Computed values

formula	space group	experiment	theory	result
RbGaS2	C2/c	volume = 26.01 Å³/atom (293 K, diffraction)	r2SCAN	V/N 26.5 Å³ per atom
Ba2Sc8Ir5Al3	I4/mmm	-	PBEsol	magnetic moment per atom 0.00 μ_B/atom